Computed values

[DFT (r2SCAN)] body-centered orthorhombic BeH2: magnetic moment per atom = 0.00 μB/atom
[DFT (r2SCAN)] Ca2Na3Cl7 [Cmc21]: magnetic moment per atom = 0.00 μB/atom
[DFT (r2SCAN)] Sr2InOsO6 [P21/c]: magnetic moment per atom = 0.00 μB/atom
[r2SCAN+rVV10] InSb3S6 [R3m]: magnetic moment per atom = 0.00 μB/atom
[r2SCAN+rVV10] AgCsCl4 [C2/c]: magnetic moment per atom = 0.00 μB/atom
[DFT (r2SCAN)] Pd2Au [Immm] (remark: the magnetic order is undecided): magnetic moment per atom = 0.15 μB/atom
[DFT (r2SCAN)] InSc2Te [P63/mmc]: magnetic moment per atom = 0.00 μB/atom
[rev-vdW-DF2] Y2O2(CN2) [P-3m1]: magnetic moment per atom = 0.00 μB/atom
[DFT (r2SCAN)] Ga4RhLaGe2 [R-3m]: magnetic moment per atom = 0.00 μB/atom
[r2SCAN+rVV10] AlIn7As8 [F-43m]: magnetic moment per atom = 0.00 μB/atom
[DFT (r2SCAN)] Zn2CdCaO4 [I-42m]: magnetic moment per atom = 0.00 μB/atom
[r2SCAN+rVV10] Pb2GeTeSe2 [P3m1]: magnetic moment per atom = 0.00 μB/atom
[r2SCAN+rVV10] In5As3S3 [Pmm2]: magnetic moment per atom = 0.00 μB/atom
[DFT (r2SCAN)] Ir2Ca4O9 [C2/m] (remark: the magnetic order is undecided): magnetic moment per atom = 0.27 μB/atom
[HSEsol] InScS3 [Cmc21]: magnetic moment per atom = 0.00 μB/atom
[r2SCAN+rVV10] andalusite (Al2SiO5): magnetic moment per atom = 0.00 μB/atom
[DFT (r2SCAN)] ThSc2Co9 [R-3m]: magnetic moment per atom = 0.96 μB/atom
[r2SCAN0] Dy3SbO3 [C2/m] (remark: 4f moments left out): magnetic moment per atom = 0.00 μB/atom
[DFT (r2SCAN)] 2H-FeCuO2 [P63/mmc]: magnetic moment per atom = 0.00 μB/atom [experiment: FeCuO2 (delafossite, rhombohedral, R-3m): saturation moment per atom = 1.25 μB (powder, in a saturating field, 8 K, pulsed-field magnetization)]
[HSE06+D3] Si2Se [P21212]: magnetic moment per atom = 0.00 μB/atom
[HSEsol] AgSmO2 [R-3m] (remark: 4f moments left out): magnetic moment per atom = 0.00 μB/atom
[r2SCAN+U] Ti3Mg2O8 [P63mc]: magnetic moment per atom = 0.00 μB/atom
[DFT (r2SCAN)] In4Bi2O9 [Pbam]: magnetic moment per atom = 0.00 μB/atom
[DFT (r2SCAN)] InSiS3 [R-3]: magnetic moment per atom = 0.00 μB/atom